DFT results

Crystal; Symmetry; Case; Method; Remark; Result; observed
Ga4PAs3; Pc; -; PET-OMAD-S (machine-learned potential); -; cell volume per atom 22 Å³/atom; -
trigonal rubidium gold selenide RbAu3Se2; P-3m1; -; GW (G0W0 from PBE); -; calculated VBM–CBM gap 2.4 eV; -
GeSSe; -; two-dimensional structure; HSE06 hybrid DFT; doubtful: the step to a band edge, which was taken from another method's bands, may not hold here; calculated E_g^dir 1.425 eV; -
BaFe2PSb; I4mm; -; DFT (PBEsol); -; near-Fermi-level density of states (DOS, window half-width ≈ 0.2 eV) 0.693 states/eV per atom; -
tetragonal hafnium zirconium tin oxide Hf2ZrSnO8; I-42m; -; optB88-vdW; -; direction-averaged hole mass m_h (harmonic mean) 1.602 m_e; -
B2 NiAl; Pm-3m; +1.6% biaxial strain in the (111) plane; DFT (PBEsol); -; lowest Γ-point phonon frequency excluding acoustic modes (imaginary reported as negative) 277.7 cm⁻¹; -
In2CTe; R3m; +1.5% biaxial strain in the (0001) plane; DFT (PBEsol); -; ε_⊥ (normal to the (0001) plane) -0.730 %; -
rhombohedral InBSb2; R3m; -; DFT (PBEsol); -; "near-Fermi-level density of states (DOS, window half-width ≈ 0.2 eV) 0.221 states/eV per atom; mean carrier speed at the Fermi energy 4.692 10⁵ m/s"; -
monoclinic hafnium cobalt iridium silicide HfCoIr2Si4; Pm; +3% biaxial strain in the (001) plane; PET-MAD-S 1.6 (machine-learned potential); -; "E(ε) − E(0) 20.02 meV atom⁻¹; mean biaxial stress (tension positive) 7.200 GPa"; -
trigonal titanium rhenium molybdenum sulfide Ti2ReMoS8; P3m1; +2.25% shear strain between [11-20] and [1-100]; PBE+D3(BJ); doubtful; "near-Fermi-level density of states (DOS, window half-width ≈ 0.4 eV) 0.339 states/eV per atom; spin polarization near the Fermi level 8.63 %"; -
orthorhombic AlGa2NAs2; Imm2; -; DFT (PBE); -; "density ρ 4.924 g/cm^3; mean nearest-neighbour distance 2.156 Å; lattice constant a 3.721 Å; b 11.39 Å; lattice parameter c 5.255 Å; mean N-site bond distance (CN = 4) 2.033 Å"; -
tetragonal B2AsSb; P-4m2; +2% biaxial strain in the (001) plane, other dimensions held; WC; without LO-TO splitting; ω_max(Γ) 641 cm⁻¹; -
orthorhombic dysprosium iron silicide DyFeSi2; Immm; -; DFT (PBE); -; heat of formation -0.6 eV/atom; -
β-GaS; -; -2.25% biaxial strain in the (0001) plane, other dimensions held; PBE+D3; -; "E(ε) − E(0) 10.81 meV atom⁻¹; mean biaxial stress (tension positive) -3.399 GPa"; -
orthorhombic titanium molybdenum nitride Ti3MoN2; Imm2; -; DFT (PBEsol); -; near-Fermi-level density of states (DOS, window half-width ≈ 0.2 eV) 0.697 states/eV per atom; -
trigonal barium lead phosphide BaPb2P2; P-3m1; -; PET-OMat-S (machine-learned potential); without LO-TO splitting; ω_max(Γ) 274 cm⁻¹; -
rhombohedral H2TiTeO6; R-3; -; MACE-MPA-0 (machine-learned potential); -; cell volume per atom 9 Å³/atom; -
tetragonal MoSiC2; P-4m2; -; DFT (PBE); -; cell volume per atom 12 Å³/atom; -
1T-SnSSe; -; -; GW (G0W0 from PBE); -; calculated E_g^dir 1.855 eV; -
Co3Pd; P-6m2; -; EAM (force field); -; "Voigt–Reuss–Hill shear modulus 56.90 GPa; aggregate Young's modulus Y (VRH) 154.2 GPa; elastic stiffness coefficient c11 258.7 GPa; elastic stiffness coefficient c12 157.5 GPa; elastic stiffness coefficient c13 121.4 GPa; elastic stiffness coefficient c33 282.1 GPa"; -
aluminum antimonide AlSb; -; +4.5% biaxial strain in the (111) plane; r2SCAN meta-GGA; -; cell volume per atom 31 Å³/atom; unstrained AlSb (F-43m): volume 28.86 Å³/atom (diffraction)
orthorhombic indium gallium antimonide In2GaSb3; Imm2; -; DFT-LDA; -; "density ρ 5.813 g/cm^3; mean nearest-neighbour distance 2.684 Å; lattice constant a 4.472 Å; b 13.42 Å; lattice parameter c 6.329 Å; mean Sb-site bond distance (CN = 4) 2.741 Å"; -
cubic LaSrRbTeO6; F-43m; -; DFT (PBE); -; calculated E_g^dir 3.117 eV; -
monoclinic ordered W0.5Mo1.5N; Cm; -1.5% biaxial strain in the (001) plane; r2SCAN meta-GGA; -; "longest Mo–neighbour distance in the first coordination sphere 2.154 Å; ε_⊥ (normal to the (001) plane) 1.673 %"; -